Computed values

- YPtZn (I4mm), +0.75% shear strain between [001] and [100]: PBE calculated band gap 0.00 eV
- Cd5S3Se2 (R3m), +2% biaxial strain in the (0001) plane: r2SCAN calculated band gap 1.17 eV
- alpha-Al₂O₃ (R3̄c, no. 167), pressure: 2 GPa: PBEsol calculated band gap 6.13 eV; vs experiment: Al2O3 (R-3c) at ambient pressure: band gap 9.0 eV
- Zr₂N₂O (P1, no. 1), [001] axis strained by -4.5%, remaining dimensions unchanged: HSE06@PBE calculated band gap 3.19 eV
- MgZnSSe (P3m1, no. 156): r2SCAN calculated band gap 2.60 eV
- LiZnH₂ (P4/mmm, no. 123): vdW-DF calculated band gap 0.00 eV
- YNbPtZn (Pm): r2SCAN calculated band gap 0.00 eV
- defect chalcopyrite CdIn2Te4 (I-4), -0.8% uniaxial strain along [001]: HSE06 calculated band gap 1.58 eV; vs experiment: unstrained CdIn2Te4 (I-4): band gap 1.27 eV (optical absorption)